Calculated properties

As measured, unstrained ScSb (Fm-3m) has a volume of 25.14 Å³/atom (diffraction). Within DFT-r2SCAN, rock salt scandium monoantimonide in Fm3̄m (+1% biaxial strain in the (110) plane) is found to have a volume per atom of 25.8 Å3/atom.
cubic Nb₄Fe₄Sb₃As in P4̄3m was studied in revTPSS, where its volume per atom equals 16.7 Å3/atom.
In experiments on Ir (Fm-3m) at ambient pressure, the volume is 14.15 Å³/atom (diffraction). Within DFT-r2SCAN, iridium (at 8 GPa) is found to have a volume per atom of 14.0 Å3/atom.
As measured, unstrained BAs (cubic, F-43m) has a band gap of 1.81 eV. Within PBE0, cubic boron monoarsenide (-0.8% biaxial strain in the (111) plane) is found to have a calculated band gap Eg of 2.50 eV.
When unstrained PtSn (P63/mmc) is measured, the volume is 19.91 Å³/atom (diffraction). Within DFT-PBE, NiAs-type PtSn in P63/mmc (-1.2% biaxial strain in the (0001) plane) is found to have a volume per atom of 20.9 Å3/atom.
Within MACE-MPA-0 (machine-learned potential), cubic AuGa₂ in Fm3̄m is found to have a bulk modulus B of 67 GPa.
Experimentally, LiGaTe2 (chalcopyrite, I-42d) at ambient pressure has a band gap of 2.31 eV. Within HSE06@PBE, chalcopyrite lithium gallium ditelluride (at 1 GPa) is found to have a calculated Eg (direct) of 2.644 eV.
Within DFT-r2SCAN, hexagonal NbVN₂ in P6̄m2 is found to have a formation energy of -1.22 eV/atom.
Within PW91, tetragonal TiZr₂N₃ in I4/mmm is found to have a volume per atom of 11.5 Å3/atom.
Ti4CN3 in Pm-3m was studied in DFT-PBEsol, where its bulk modulus B equals 294 GPa.
In the lab, unstrained NaBr (Fm-3m) shows an optical gap of 6.7 eV (lowest absorption peak). rock salt sodium bromide in Fm3̄m (+1% biaxial strain in the (111) plane) was studied in DFT (LDA), where its calculated band gap Eg equals 3.76 eV.
tetragonal CaLa in P4/mmm was studied in DFT-PBEsol, where its S-wave velocity of the polycrystalline material equals 1.724 km/s and its Debye temperature (elastic) equals 171.7 K.
hexagonal titanium monophosphide in P6₃/mmc was studied in DFT-PBEsol, where its phonon resistivity ρph perpendicular to c at T = 300 K equals 36.45 uOhm cm, its c-axis ρe-ph at 300 K equals 20.98 uOhm cm and its electron mean free path at 300 K equals 4.167 nm.
BaSr3Cl8 in Pm-3m was studied in DFT-PBEsol, where its density equals 3.316 g/cc, its average distance from each atom to its closest neighbor equals 3.017 Å, its cell length a equals 6.996 Å, its average distance between Sr and its 8 nearest neighbours equals 3.010 Å and its average distance between Ba and its 8 nearest neighbours equals 3.088 Å.
Experimentally, Hf (P63/mmc) has a volume of 22.35 Å³/atom (diffraction). hcp Hf in P63/mmc was studied in DFT-r2SCAN, where its volume per atom equals 22.4 Å3/atom.
Within PET-OMAD-S (machine-learned potential), cubic Li₂AuGe in F4̄3m (remark: without LO-TO splitting) is found to have a maximum zone-center phonon frequency (no LO-TO splitting) of 385 cm^-1.
Within DFT-r2SCAN, zircon-type lutetium vanadate is found to have an electron effective mass m* of 1.17 m0.
Within DFT-PBE, beta′-MgAg is found to have a density of electronic states g(E) within roughly 0.2 eV on either side of the Fermi level of 0.283 states/eV per atom, a mean Fermi velocity ⟨vF⟩ of 13.18 10⁵ m/s, an isotropically averaged Drude plasma energy of 8.532 eV and a direction-averaged ρλ of 9.042 10⁻¹⁶ Ω m².
tetragonal AgAlSi in P4/nmm was studied in DFT-PBEsol, where its formation energy equals 0.15 eV/atom.
Within DFT-r2SCAN, B2 ScCd is found to have an electron-phonon coupling strength λ of 0.245 and an electron mean free path at 300 K of 6.745 nm.
Within DFT-PBEsol, Ag2InGe in P4/mmm is found to have a basal-plane resistivity scaling figure of merit (ρ0λ) of 8.702 10⁻¹⁶ Ω m² and a (ρλ)_c of 10.84 10⁻¹⁶ Ω m².
Within GLLB-SC, SrGaGeH in P3m1 is found to have a calculated band gap Eg of 1.11 eV.
tetragonal NbMo₂ in I4/mmm was studied in PET-MAD-S 1.6 (machine-learned potential) (remark: without LO-TO splitting), where its maximum zone-center phonon frequency (no LO-TO splitting) equals 248 cm^-1.
Measurements on PbSe (Fm-3m) at ambient pressure find a shear modulus of 25.4 GPa, a C12 of 19.3 GPa (300 K) and a C44 of 15.9 GPa (300 K). Measurements on PbSe (clausthalite, Fm-3m) at ambient pressure find a Young's modulus of 66.9 GPa. Measurements on PbSe (cubic, Fm-3m) at ambient pressure find a C11 of 124 GPa. Within DFT-PBE, rock salt lead(II) selenide in Fm3̄m (at 2 GPa) is found to have a polycrystalline shear modulus in the Voigt-Reuss-Hill approximation of 29.64 GPa, a VRH Young's modulus of 75.51 GPa, a C11 of 139.0 GPa, a C12 of 13.98 GPa and a C44 of 17.05 GPa.